r2SCAN meta-GGA predicts that CdSbO₂I (space group P2₁/m) (remark: without LO-TO splitting) has a highest phonon wavenumber at q = 0 (without LO–TO splitting) of 563 cm^-1. r2SCAN meta-GGA gives Na2TiF6 (space group P-62m) (on the lattice of Na2ZrF6) (remark: doubtful: two programs disagree under PBEsol) a lowest zone-centre optic mode frequency (negative when imaginary) of -157.2 cm^-1. rVV10+SOC gives Sn2NiF6 (space group P-3) a theoretical electronic band gap of 1.49 eV. DFT (PBEsol) gives HgK₂SiSe₄ (space group I4̄2m) (ε_[001] = -1.2%, uniaxial) an E_strain of 0.818 meV per atom and a uniaxial stress σ (positive in tension) of -0.818 GPa. DFT (PBEsol) predicts that YCoBN (space group P4/nmm) has a bulk modulus B of 210 GPa. SevenNet-0 (machine-learned potential) predicts that BaCaSnO₄ (barium calcium tin oxide) (space group Cmcm) has a V/N of 15.7 Å3/atom. DFT-LDA gives Na₄H₂O₂BrCl (space group Pm) (remark: doubtful: it includes the strain energy of another functional's geometry) an E_f of -1.68 eV atom⁻¹. MACE-MPA-0 (machine-learned potential) gives trigonal BaSi2 (space group P-3m1) (-2.4% uniaxial strain along [11-20]) a V/N of 25.5 Å3/atom. When unstrained BaSi2 (P-3m1) is measured, the volume is 25.20 Å³/atom (diffraction). optB88-vdW gives α-tin monosulfide (space group Pnma) (-3.6% (010) biaxial strain) a theoretical minimum direct band gap of 1.079 eV. When unstrained SnS (orthorhombic, Pnma) is measured, the smallest direct gap is 1.3 eV (bulk). SevenNet-0 (machine-learned potential) gives L21 AlRu₂Nb (under uniaxial strain of +1.5% in the [111] direction, other dimensions fixed) an E_strain of 2.035 meV per atom and a uniaxial stress σ (positive in tension) of 3.073 GPa. DFT (PBEsol) gives ordered WGe₀.₅Si₁.₅ (space group P4/mmm) a lowest zone-centre optic mode frequency (negative when imaginary) of 131.6 cm^-1, a phonon-limited basal-plane resistivity at 300 K of 16.45 micro-ohm cm, a c-axis resistivity due to electron-phonon scattering at 300 K of 10.25 micro-ohm cm, an electron-phonon coupling parameter of 0.105 and a conduction-electron mean free path at 300 K of 34.20 nm. HSE06 hybrid DFT predicts that Hf4RuAl (space group I422) has a theoretical electronic band gap of 0.00 eV.